Compound, Symmetry, Case, Theory, Remark, Result, experiment
body-centered tetragonal zinc oxide, -, -, RPBE, -, ΔE_f -1.32 eV/atom, "ZnO (wurtzite, P63mc): formation enthalpy = -350 kJ/mol (300 K)"
NaLiSc2Hf4O12, Pm, -, PBEsol, -, average electron effective mass 1.62 mₑ, -
rhombohedral ordered Zr1.5Hf1.5N4, "R-3m, rhombohedral", -, BLYP, -, ΔE_f -1.67 eV/atom, -
RuPd2Ir3Si3, Amm2, -, revTPSS, doubtful: it includes the strain energy of another functional's geometry, ΔE_f -0.50 eV/atom, -
rhombohedral LiHV2O6, "R3, rhombohedral", -, PBE, -, calculated E_g 2.20 eV, -
orthorhombic NbW2MoSe8, "Pmm2, orthorhombic", +1.5% uniaxial strain along [001], LDA, doubtful, DOS within ~0.4 eV of E_F 0.262 states/eV per atom, -
tetragonal Pb2NbTiO6, "P4/mmm, tetragonal", -, PBEsol, -, DOS within ~0.2 eV of E_F 0.231 states/eV per atom, -
Ga2AlP2As, P3m1, -, PBEsol, doubtful, average electron effective mass 0.36 mₑ, -
GaPO4, I-4, -, LDA, -, calculated lowest direct band-gap energy E_dir 5.190 eV, GaPO4 (P3121): band gap = 7.1 eV
tetragonal Ba2CaMoO6, "I4/m, tetragonal", -, vdW-DF-C09, -, C33 232.6 GPa; C44 6.50 GPa; isotropic Poisson ratio (VRH) 0.385, -
Li4Ni3O3F4, I4/mmm, -, PBE+U, -, cell volume per atom 8.9 Å³/atom, -
trigonal ZrTaAlC, "P-3m1, trigonal", -, PBEsol, -, ρ 8.340 g/cm3; ⟨d_NN⟩ 2.382 angstrom; unit-cell parameter a 3.180 angstrom; unit cell dimension c 14.15 angstrom; mean distance between the zirconium site and the 3 closest atoms 2.246 angstrom, -